Calculated properties

With DFT-r2SCAN, we obtain for Al1 Ga3 La3 [P-1, #2] a density of states within about 0.4 eV of the Fermi level of 0.652 states/eV per atom.
As measured, ZnV2O6 (monoclinic ambient phase, C2/m) has a bulk modulus of 129 GPa (300 K, high-pressure synchrotron powder XRD). Calculations on ZnV2O6 [Amm2] with MACE-MPA-0 (machine-learned potential) yield a bulk modulus of 62 GPa.
Calculations on CdZn3Se2Te2 [P3m1] with DFT-PBEsol yield an elastic constant C44 of 17.30 GPa, a Poisson's ratio (Hill average) of 0.325, a longitudinal speed of sound in a polycrystal of 3.739 km/s, a transverse speed of sound in a polycrystal of 1.906 km/s and an elastic Debye temperature of 213.2 K.
Calculations on the (110) face of Cs1 H5 K4 [C2/m, #12] (11.5 Å film) with WC yield an ionization potential of 2.96 eV.